Task: estimate the HSE06 hybrid DFT result for hexagonal Ti3FeAl3Si2 (space group P-62m, no. 189).
Answer: formation energy -0.40 eV per atom

Q: What does PET-OMat-S (machine-learned potential) give for monoclinic Ta4NbV2 (space group P21/m, no. 11)?
A: The shear modulus (Hill average) is 26.73 GPa, the Young's modulus (Hill average) is 76.35 GPa, the highest zone-centre vibration of the computed cell is 202.3 cm⁻¹, the energy of mixing from Ta4Nb3 and Ta4V3 in the R-3m structure is 10.46 meV/atom, the Poisson's ratio (Hill average) is 0.428 and the longitudinal speed of sound in a polycrystal is 4.069 km/s.

Q: What does PET-OMat-S (machine-learned potential) give for orthorhombic Hf3MnN (space group Cmcm, no. 63) (remark: without LO-TO splitting)?
A: The highest zone-center phonon is 509 cm⁻¹.

Task: estimate the DFT (PBEsol) result for the (10-10) facet of trigonal Ba2SrS3 (space group P-3m1, no. 164) (7.6 Å thick).
Answer: calculated band gap 2.26 eV

Q: What does SCAN+rVV10 give for Mg2Pb3Se3TeS (space group Imm2)?
A: The onset of strong absorption (10 per μm) is 1.770 eV, the reflectance at 589 nm is 45.58 %, the refractive index at 589 nm is 4.840, the extinction coefficient at 589 nm is 1.212, the refractive index at 193 nm is 1.385 and the extinction coefficient at 193 nm is 1.573.

Task: estimate the r2SCAN+rVV10 result for monoclinic Cu2NiSiO5 (space group C2/m, no. 12) (remark: doubtful: it includes the strain energy of another functional's geometry).
Answer: formation energy -1.59 eV per atom

Task: estimate the vdW-DF-cx result for In_{Mo} (site 2 of 2) in orthorhombic ZrMo2ReS8 (space group Pmm2, no. 25) (site fraction 1/4) (remark: doubtful: it includes the strain energy of another functional's geometry).
Answer: substitution energy 3.36 eV

Task: estimate the DFT (PBEsol) result for rhombohedral MgAlGaHfO6 (space group R3, no. 146).
Answer: energy of mixing from MgGa2HfO6 and MgAl2HfO6 in the R3 structure 5.272 meV/atom

Q: What does r2SCAN meta-GGA give for a neutral Rh-on-Te antisite (site 1 of 3) in Rh3PtTe8 (space group C2/m) (36-atom cell)?
A: The mean outward shift of the defect site's first shell of neighbours is -0.080 Å and the largest shift of a host atom is 0.791 Å.

Q: What does DFT-LDA give for the (100) surface of Zr2PtSi2 (space group P4/mbm) (6.3 Å film)?
A: The ionization energy is 4.03 eV.

Q: What does WC give for the (10-10) surface of CoPd (space group P-3m1) (9.1 Å film)?
A: The magnetic moment is 1.05 μB per atom.

Q: What does SevenNet-0 (machine-learned potential) give for a neutral Sc vacancy (site 3 of 3) in Y2Sc3InN6 (space group Pmm2) (24-atom cell, from the pure elements)?
A: The formation energy is 6.97 eV.

Q: What does HSE12s give for the (11-20) facet of rhombohedral IrRh2Ni2Al5 (space group R3m, no. 160) (4.2 Å thick)?
A: The calculated band gap is 0.00 eV.

Task: estimate the optB88-vdW result for the (110) facet of Heusler TiPd2In (6.7 Å thick) (remark: doubtful: it includes the strain energy of another functional's geometry).
Answer: surface energy 1.42 J/m²

Task: estimate the DFT (PBEsol) result for orthorhombic CsK2CdF5 (space group Immm, no. 71).
Answer: formation energy -2.57 eV per atom

Q: What does DFT-LDA give for Sn substituting for Sb in Sc2AsSb (space group R-3m) (1 in 7)?
A: The density of states within about 0.4 eV of the Fermi level is 0.287 states/eV per atom.

Task: estimate the PET-OMat-S (machine-learned potential) result for rhombohedral Bi2AsS (space group R-3m, no. 166).
Answer: elastic constant C44 29.38 GPa, Poisson's ratio (Hill average) 0.381, longitudinal speed of sound in a polycrystal 3.107 km/s, transverse speed of sound in a polycrystal 1.363 km/s and elastic Debye temperature 153.0 K

Task: estimate the r2SCAN meta-GGA result for In3S4 (space group Cmmm).
Answer: volume 22.7 Å³ per atom
Experiment gives In3S4 (Fd-3m) a volume of 22.02 Å³/atom (diffraction).

Task: estimate the r2SCAN meta-GGA result for In_{Ge} in tetragonal ZrCuGe (space group I4/mmm, no. 139) (site fraction 1/10).
Answer: substitution energy 1.59 eV

Q: What does TM give for Zn substituting for Al in Ti3Al (space group I4/mmm) (1 in 9) (remark: doubtful: it includes the strain energy of another functional's geometry)?
A: The substitution energy is 0.55 eV.

Q: What does r2SCAN meta-GGA give for the (001) surface of YMoN3 (space group C2/c) (5.8 Å film)?
A: The surface energy is 1.33 J/m².

Q: What does SevenNet-0 (machine-learned potential) give for cubic LuAlF6 (space group Fm-3m, no. 225)?
A: The formation energy is -3.85 eV per atom.

Q: What does DFT (PBEsol) give for the (010) facet of monoclinic Sc4AuSe3 (space group P2/c, no. 13) (7.7 Å thick)?
A: The density of states within about 0.2 eV of the Fermi level is 1.004 states/eV per atom.

Task: estimate the r2SCAN meta-GGA result for the (100) facet of tetragonal Ti2Nb5Mo (space group I4/mmm, no. 139) (9.1 Å thick).
Answer: density of states within about 0.2 eV of the Fermi level 1.373 states/eV per atom